First-principles data

compound; space group; system; experiment; theory; remark; result
Cd2SeTe; #166; -; -; PET-MAD-S 1.6 (machine-learned potential); -; V/N 25.5 Å3/atom
Zr2Si3C4Ge; #156; -; -; SevenNet-l3i5 (machine-learned potential); doubtful: it includes the strain energy of another functional's geometry; E_f -0.04 eV atom⁻¹
TaVS5; #6; at 12 GPa; -; DFT-LDA; -; V/N 15.1 Å3/atom
AlVSe4; -; nanosheet, +0.75% biaxial strain in its plane; -; DFT (PBE); -; calculated band-gap energy 0.00 eV
BeZn4S5; #119; -; -; LAK; doubtful: it includes the strain energy of another functional's geometry; E_f -1.11 eV atom⁻¹
CoNiTi2O6; R3; +6.75% shear strain between [1-100] and [11-20]; -; DFT (PBE); -; net magnetic moment μ 0.50 μ_B/atom
PbGe9; #44; -; -; DFT (PBE); -; "G_Hill 35.93 GPa; VRH-averaged elastic modulus E 87.85 GPa; isotropic Poisson ratio (VRH) 0.223; polycrystalline longitudinal sound velocity 4.261 km s⁻¹; polycrystalline shear wave velocity 2.546 km s⁻¹; Debye temperature from elastic constants 283.9 K"
MnFePd; #156; -; -; DFT (PBEsol); not the ground state; "theoretical density 9.041 g/cm3; average nearest-neighbor distance 2.573 Å; unit-cell edge length a 2.707 Å; unit cell dimension c 6.287 Å; mean distance d_avg of the 12 nearest atoms from the Pd site 2.678 Å"
SnGeSi; Imma; -; -; r2SCAN meta-GGA; doubtful: it includes the strain energy of another functional's geometry; E_f 0.12 eV atom⁻¹
t-hafnium oxide; -; +3% uniaxial strain along [100], other dimensions held; -; PET-OMAD-S (machine-learned potential); -; "strain energy E_s 10.85 meV per atom; applied uniaxial stress (σ > 0 for tension) 10.51 GPa"
GaPt7; #225; on the lattice of LiPt7; -; DFT (PBEsol); -; electronic DOS in a window of about ±0.2 eV centered on the Fermi energy 1.086 states/eV per atom
Li2PdO2; #71; -2.25% uniaxial strain along [010]; unstrained Li2PdO2 (Immm): volume = 10.41 Å³/atom (diffraction); r²SCAN+rVV10; -; V/N 10.1 Å3/atom
SnSi4C5; #160; +1% biaxial strain in the (10-10) plane; -; DFT-LDA; -; "strain energy E_s 3.334 meV per atom; mean in-plane stress (negative in compression) 4.774 GPa"
Sr2RuSnO6; #87; -0.8% uniaxial strain along [001]; -; DFT (PBEsol); -; V/N 12.6 Å3/atom
KLaTi2O6; #38; -; -; MACE-MPA-0 (machine-learned potential); without LO-TO splitting; highest-frequency Γ mode without LO–TO splitting 740 cm-1
Ge3Si5; #25; -; -; DFT (PBEsol); -; V/N 21.0 Å3/atom
In2Al2As2SbP; #6; +1% biaxial strain in the (100) plane; -; PET-OMAD-S+D3(BJ) (machine-learned potential); -; "strain energy E_s 1.232 meV per atom; mean in-plane stress (negative in compression) 0.769 GPa"
Lu2ScAlO6; #87; at 4 GPa; -; mBJ; -; CBM effective mass 0.94 m0
CsGeBr3; Pm-3m; on the lattice of CsSnBr3; -; HSE06 hybrid DFT; -; calculated minimum direct band gap 1.834 eV
Pb2ZrTiO6 (PZT 50/50); #38; -; -; DFT (PBE); -; V/N 14.4 Å3/atom
In3AlGa2S3Se3; Cm; -; -; r²SCAN+D3(BJ); -; "unit-cell edge length a 6.559 Å; unit-cell edge length b 11.36 Å; unit cell dimension c 8.459 Å; theoretical density 4.603 g/cm3; average nearest-neighbor distance 2.476 Å; conventional unit cell angle β 105.0 °"
NiAgCu4Al2; #160; -1.6% uniaxial strain along [11-20]; -; DFT (PBEsol); -; V/N 12.5 Å3/atom
Ca2Mg4AsBi3; #156; -; -; DFT-LDA; doubtful: it includes the strain energy of another functional's geometry; E_f -0.68 eV atom⁻¹
Mn2S3 (manganese(III) sulfide); #167; -; -; revTPSS; -; net magnetic moment μ 0.00 μ_B/atom